Simulation summary

| formula | symmetry | lab value | method | result |
|---|---|---|---|---|
| Sc4FeGa | P-1 | - | r²SCAN | scandium 3d density of states at the Fermi energy per eV per scandium atom 0.52; iron 3d density of states at the Fermi energy per eV per iron atom 0.50; gallium 4s density of states at the Fermi energy per eV per gallium atom 0.015; gallium 4p density of states at the Fermi energy per eV per gallium atom 0.27 |
| wurtzite mercury sulfide | - | HgS (P3121): band gap 2.1 eV (red form); HgS (P3221): band gap 2.0 eV | HSE | theoretical minimum direct band gap 0.46 eV; theoretical band gap including spin-orbit coupling 0.43 eV; theoretical direct band gap with SOC 0.43 eV |
| CaPt2O6 | P-31m | - | r²SCAN | reflectance at a wavelength of 450 nm 18 %; reflectance at a wavelength of 550 nm 19 %; reflectance at a wavelength of 633 nm 13 %; reflectance at a wavelength of 650 nm 13 % |
| Sr2Cu4AuAs3 | P-4m2 | - | r²SCAN | mean Bader effective charge Q_B of Sr 1.42 e; mean Bader effective charge Q_B of Cu 0.08 e; mean Bader effective charge Q_B of Au -0.63 e; mean Bader effective charge Q_B of As -0.85 e |
| AuRhTeO6 | P-31c | - | r²SCAN | ΔE to next VB (same spin) 0.17 eV |
| CrNiPt14 | P4/mmm | - | r²SCAN | absolute value of the spin moment μ_S at the Cr site (SOC included) 2.98 Bohr magnetons; absolute value of the spin moment μ_S at the Ni site (SOC included) 1.07 Bohr magnetons |
| Pb2ZnF6 | P4_2/ncm | - | r²SCAN | n(F 2p) per atom summed over filled states 5.7; mean energy of the filled fluorine 2p states measured from the valence band edge -2.92 eV |
| Sc4RhZn3 | Pmmm | - | r²SCAN | elastic stiffness C44 26.3 GPa; elastic stiffness C55 71.2 GPa; elastic stiffness C66 71.9 GPa |
| SiAsTe3 | R-3 | - | r2SCAN+rVV10 | n(Si 3p) per atom summed over filled states 2.6; mean energy of the filled silicon 3p states measured from the valence band edge -5.10 eV; n(As 4s) per atom summed over filled states 2.0; mean energy of the filled arsenic 4s states measured from the valence band edge -10.71 eV; n(As 4p) per atom summed over filled states 2.9; mean energy of the filled arsenic 4p states measured from the valence band edge -4.13 eV |
| Cu2Ge | Pnma | - | r²SCAN | optical absorption per unit volume of a small spherical particle in water between 400 and 700 nm 16 μm²/μm³; optical absorption per unit volume of a small spherical particle in water between 700 and 1350 nm 2.3 μm²/μm³ |
| Mo12P7 | P-6 | - | r²SCAN | volume per atom 14.2 Å³/atom |
| ReSbO6 | P2_1/m | - | HSE | theoretical minimum direct band gap 3.03 eV; theoretical band gap including spin-orbit coupling 2.89 eV; theoretical direct band gap with SOC 2.96 eV |
| Pd5Pt2Zn2 | Cc | - | r²SCAN | palladium 4d density of states at the Fermi energy per eV per palladium atom 1.05; platinum 5d density of states at the Fermi energy per eV per platinum atom 1.47; zinc 3d density of states at the Fermi energy per eV per zinc atom 0.009 |
| Sc3Pt2 | R-3 | - | r²SCAN | spectral position of the reflectivity minimum 410 nm; reflectivity at the dip 35 % |
| ZnNbF6 | P312 | - | r²SCAN | maximum local spin magnetic moment μ_spin within a sphere 0.48 Bohr magnetons |
| Sc3RhGa3 | C2/m | - | r²SCAN | zz component of the Rh electric-field-gradient tensor in its principal axis system -7.07 ×10²¹ V/m²; EFG asymmetry parameter η at the Rh site 0.08 |